r²SCAN gives ordered In0.75Ga0.25P (P-43m) an average lattice thermal conductivity at 300 K of 53.18 W/mK. PET-OMat-S (machine-learned potential) predicts that CuAu-ordered GaAlAs2 (P-4m2) (-2.25% biaxial strain in the (100) plane) has an average lattice thermal conductivity at 300 K of 35.58 W/mK, a phonon thermal conductivity κph in the plane normal to c at 300 K of 36.78 W/mK, a κL along the c axis at 300 K of 33.17 W/mK and a Tr(κL)/3 at 300 K with zero isotopic mass variance of 36.05 W/mK. Experiment gives unstrained Al0.5Ga0.5As (alloy, F-43m) a thermal conductivity of 11 W/(m K) (alloy). PET-OMAD-S (machine-learned potential) gives In2GaSbAs2 (Imm2) an average lattice thermal conductivity at 300 K of 11.52 W/mK and a Tr(κL)/3 at 300 K with zero isotopic mass variance of 11.57 W/mK. r²SCAN+D3(BJ) gives ZnTe (zinc telluride) (R-3m) an average lattice thermal conductivity at 300 K of 5.172 W/mK, a phonon thermal conductivity κph in the plane normal to c at 300 K of 7.189 W/mK and a Tr(κL)/3 at 300 K with zero isotopic mass variance of 5.270 W/mK. In the lab, ZnTe (F-43m) shows a thermal conductivity of 18 W/(m K) (300 K) and a thermal conductivity of 0.18 W/(cm K), or 18 W/(m K) (300 K, lattice part).